Computed values

| Compound | Symmetry | Case | Method | Remark | Result | measured |
|---|---|---|---|---|---|---|
| ordered Cs₀.₅Rb₀.₅SrCl₃ | Amm2 | (001)-plane biaxial strain: +1% | r²SCAN | - | longest Sr bond length in the first coordination shell 2.928 Å; ε_⊥ (normal to the (001) plane) -1.635 % | - |
| ordered Hf₀.₅Ti₀.₅Si₂ | Amm2 | +1.5% [100] uniaxial strain | GGA-PBEsol | - | lattice parameter along the a axis 3.657 Å; lattice parameter b 3.573 Å; cell parameter along the c axis 13.87 Å; theoretical density 6.208 g cm⁻³; average nearest-neighbor distance ⟨d_NN⟩ 2.538 Å; minimum first-shell coordination distance d_min of Si 2.419 Å | - |
| NbMo₃ | C2/m | R3̄m ordering | SevenNet-0 (machine-learned potential) | - | V/N 16 Å^3/atom | - |
| Mg2CdZn3O6 | P3m1 | +1% biaxial strain in the (11-20) plane | HSE06@PBE | - | computed min. direct gap 2.702 eV | - |
| gamma-titanium aluminide | - | - | GGA-PBEsol | without LO-TO splitting | highest phonon wavenumber at q = 0 (without LO–TO splitting) 312 cm⁻¹ | - |
| Ta₂NbN₃ | P3 | - | GGA-PBEsol | - | V/N 11 Å^3/atom | - |
| zinc-blende cadmium telluride | F4̄3m | - | r²SCAN | - | V/N 35 Å^3/atom | volume 34.01 Å³/atom (diffraction) |
| NbWMo₂Se₈ | Pmm2 | (010)-plane biaxial strain: -0.8% | PBE+D3(BJ) | - | lattice parameter along the a axis 3.291 Å; lattice parameter b 12.65 Å; cell parameter along the c axis 5.700 Å; theoretical density 7.699 g cm⁻³; average nearest-neighbor distance ⟨d_NN⟩ 2.534 Å; minimum first-shell coordination distance d_min of Mo 2.529 Å | - |
| HfZrNbTe₆ | P3m1 | - | vdW-DF2 | - | electronic density of states near the Fermi level (within about 0.2 eV) 0.491 states/eV per atom | - |
| 2H-copper indium oxide | P6₃/mmc | +3.6% (0001) biaxial strain, out-of-plane dimension fixed | r2SCAN+D3(BJ) | - | E_strained − E_unstrained 27.95 meV per atom; average in-plane normal stress (+ tensile, − compressive) 8.508 GPa | - |
| Fe4Co4CN | P4/mmm | - | GGA-PBEsol | - | magnetization M 1.3 μB/atom | - |
| Zn₆S₅Se | P3m1 | - | GGA-PBEsol | - | min. optical phonon freq. at Γ (imag. as negative) 37.59 cm⁻¹; ε_∞ (isotropic average) 6.256; n_∞ (orientational average) 2.501 | - |